Task: estimate the hybrid DFT (HSE06) result for V$_{Fe}$[0] in CaFeSbO$_5$ in C2/c, monoclinic (32 atoms per supercell) (remark: doubtful).
Answer: computed max. energy gap near E$_F$ 1.276 eV

Q: What does hybrid DFT (HSE06) give for V$_{Se}$[0] (4-fold site) in SnZnSe$_2$ in Pmmn, orthorhombic (32 atoms per supercell)?
A: The computed max. energy gap near E$_F$ is 0.390 eV and the computed energy gap between occupied and unoccupied states is 0.390 eV.

Q: What does DFT (PBEsol) give for Hg$_{In}$ (site 1 of 3) in In$_3$GaAl$_3$P$_7$ in R3m, rhombohedral (sublattice concentration 1/9) (remark: doubtful: it relaxed to a cell whose proportions differ from the given one's by over 8%)?
A: The computed max. energy gap near E$_F$ is 0.744 eV and the computed energy gap between occupied and unoccupied states is 0.000 eV.

Task: estimate the B3LYP result for Sn$_{As}$ in BaZrAs$_2$O$_8$ in C2/m, monoclinic (sublattice concentration 1/8).
Answer: computed max. energy gap near E$_F$ 3.109 eV, computed energy gap between occupied and unoccupied states 2.725 eV, total magnetic moment per cell 1 μ_B and largest single-site spin moment (m$_{max}$) 0.820 μ_B

Task: estimate the DFT-LDA result for V$_{P}$[0] in Ca$_2$MgPAs in Cmc2$_1$, orthorhombic (30 atoms per supercell).
Answer: computed max. energy gap near E$_F$ 0.992 eV and computed energy gap between occupied and unoccupied states 0.000 eV

Task: estimate the DD-r2SCANH result for a neutral Nb-on-Br antisite (site 1 of 3) in Cs5Nb2S4Br9 in Immm (40-atom cell).
Answer: computed max. energy gap near E$_F$ 2.289 eV, computed energy gap between occupied and unoccupied states 2.289 eV, total magnetic moment per cell 6 μ_B and largest single-site spin moment (m$_{max}$) 4.630 μ_B

Q: What does DFT (PBEsol) give for O$_{i}$[0] in Al$_2$Ti$_2$GeO$_9$ in C2/m, monoclinic (56 atoms per supercell) (remark: doubtful: the cell isn't fully relaxed)?
A: The computed max. energy gap near E$_F$ is 2.292 eV and the computed energy gap between occupied and unoccupied states is 2.292 eV.

Q: What does DD-RSH-CAM give for GaAl5P3Sb3 in Pmm2?
A: The computed max. energy gap near E$_F$ is 0.824 eV and the computed energy gap between occupied and unoccupied states is 0.824 eV.

Task: estimate the rev-vdW-DF2 result for Cl$_{In}$[0] in MgInCl$_3$ in Pm$\bar{3}$m, cubic (40 atoms per supercell) (remark: doubtful: the moment doesn't fit the electron count, so bands are partly filled on this k-mesh).
Answer: computed max. energy gap near E$_F$ 3.522 eV and computed energy gap between occupied and unoccupied states 0.000 eV

Q: What does hybrid DFT (HSE06) give for GeS2 in I-42d?
A: The computed max. energy gap near E$_F$ is 3.782 eV and the computed energy gap between occupied and unoccupied states is 3.782 eV.
When GeS2 (amorphous) is measured, the optical gap is 3.2 eV (298 K, approximate).

Task: estimate the DD-RSH-CAM result for RbNaS in P4/nmm, tetragonal.
Answer: computed max. energy gap near E$_F$ 4.401 eV and computed energy gap between occupied and unoccupied states 4.401 eV

Q: What does hybrid DFT (HSE06) give for Zn$_{Cd}$[0] in CdZn$_3$Se$_4$ in Pmm2, orthorhombic (32 atoms per supercell)?
A: The computed max. energy gap near E$_F$ is 2.091 eV and the computed energy gap between occupied and unoccupied states is 2.091 eV.
In the lab, CdZn3Se4 (alloy, F-43m) shows a band gap of 2.46 eV (film, 15 K, photoluminescence).

Q: What does hybrid DFT (HSE06) give for Sb$_{Te}$ in Ga$_2$Se$_2$Te in I4$_1$md, tetragonal (sublattice concentration 1/6)?
A: The computed max. energy gap near E$_F$ is 1.303 eV, the computed energy gap between occupied and unoccupied states is 1.303 eV, the total magnetic moment per cell is 1 μ_B and the largest single-site spin moment (m$_{max}$) is 0.383 μ_B.

Q: What does r2SCANh give for wolframite-type InVO4 in P2/c?
A: The computed max. energy gap near E$_F$ is 2.789 eV and the computed energy gap between occupied and unoccupied states is 2.789 eV.

Task: estimate the hybrid DFT (HSE06) result for CoPtF$_6$ in P$\bar{3}$1c, trigonal.
Answer: computed max. energy gap near E$_F$ 3.135 eV, computed energy gap between occupied and unoccupied states 3.135 eV and largest single-site spin moment (m$_{max}$) 2.722 μ_B

Task: estimate the hybrid DFT (HSE06) result for Au substituting for Zn (site 2 of 2) in CdHg3Zn2S6 in P3m1 (1 in 6).
Answer: computed max. energy gap near E$_F$ 1.045 eV and computed energy gap between occupied and unoccupied states 0.000 eV

Q: What does hybrid DFT (HSE06) give for Ti$_{Si}$ in indium pyrosilicate in C2/m, monoclinic (sublattice concentration 1/6)?
A: The computed max. energy gap near E$_F$ is 4.715 eV and the computed energy gap between occupied and unoccupied states is 4.715 eV.

Q: What does hybrid DFT (HSE06) give for Sb$_{Y}$ in scheelite-type yttrium vanadate in I4$_1$/a, tetragonal (sublattice concentration 1/4)?
A: The computed max. energy gap near E$_F$ is 3.266 eV and the computed energy gap between occupied and unoccupied states is 3.266 eV.
Measurements on undoped YVO4 (I41/amd) find an optical gap of 4.0 eV (approximate absorption edge).

Q: What does WC give for thallium aluminum molybdate in P$\bar{3}$m1, trigonal?
A: The computed max. energy gap near E$_F$ is 3.878 eV and the computed energy gap between occupied and unoccupied states is 3.878 eV.

Q: What does LDA+U give for Cu$_3$Mo$_2$O$_9$ in P$\bar{1}$, triclinic (remark: doubtful)?
A: The computed max. energy gap near E$_F$ is 1.149 eV.

Q: What does hybrid DFT (HSE06) give for Bi substituting for Pb (site 1 of 3) in Pb6Se5Te in P-3m1 (1 in 18)?
A: The computed max. energy gap near E$_F$ is 0.693 eV and the computed energy gap between occupied and unoccupied states is 0.000 eV.

Task: estimate the DD-PBE0 result for Mg$_{Zn}$ in RbAgZnSe$_2$ in C2/m, monoclinic (sublattice concentration 1/6).
Answer: computed max. energy gap near E$_F$ 2.840 eV and computed energy gap between occupied and unoccupied states 2.840 eV

Q: What does hybrid DFT (HSE06) give for Ga substituting for Cd in K2CdAsH in P21/m (1 in 8) (remark: doubtful: the k-mesh, or the interpolation on it, may be too coarse)?
A: The computed max. energy gap near E$_F$ is 1.376 eV, the total magnetic moment per cell is 1 μ_B and the largest single-site spin moment (m$_{max}$) is 0.119 μ_B.

Q: What does HISS+SOC give for V$_{Se}$[0] (site 7 of 7) in In$_5$Ga$_3$TeSe$_7$ in P3m1, trigonal (48 atoms per supercell)?
A: The computed max. energy gap near E$_F$ is 0.359 eV and the computed energy gap between occupied and unoccupied states is 0.359 eV.